We ran DFT-PBE on TaNbN [P3m1] and found that its volume is 13.7 Å³ per atom. When Mg2YSbO2 [I4/mmm] (at 4 GPa) is calculated with DFT-PBE, the volume is 16.0 Å³ per atom. We ran TPSS on Cu₂AlGaO₄ [P-3m1] (-2% biaxial strain parallel to (0001)) and found that its volume is 10.3 Å³ per atom. We ran SevenNet-0 (machine-learned potential) on InAlGa2N3P [Pm] (-2% biaxial strain in the (001) plane) and found that its volume is 14.3 Å³ per atom. In the lab, SiC (F-43m) shows a volume of 10.35 Å³/atom (diffraction). We ran vdW-DF-cx on 3C-SiC and found that its volume is 10.6 Å³ per atom. We ran DFT-PBEsol on CuIn [P4/mmm] and found that its volume is 16.7 Å³ per atom. Experiment gives WO3 (P21/c) a volume of 13.24 Å³/atom (diffraction). When WO₃ [P-42₁m] is calculated with DFT-PBE, the volume is 14.3 Å³ per atom. We ran PET-OMat-S (machine-learned potential) on Li₂CdSiS₄ [I-4] (uniaxially strained by -1% along [001]) and found that its volume is 21.2 Å³ per atom. When ZrVSi₂ [Pmn2₁] is calculated with DFT-PBEsol, the volume is 15.1 Å³ per atom. When YB₂C₂ [P4/mbm] is calculated with PET-OMat-S (machine-learned potential), the volume is 10.2 Å³ per atom. We ran r²SCAN+D3(BJ) on ScInTe₃ [P3m1] and found that its volume is 34.6 Å³ per atom. Experiment gives CsSnCl3 (Pm-3m) a volume of 33.35 Å³/atom (diffraction). We ran PBE+SOC on cubic CsSnCl₃ [Pm-3m] and found that its volume is 35.9 Å³ per atom.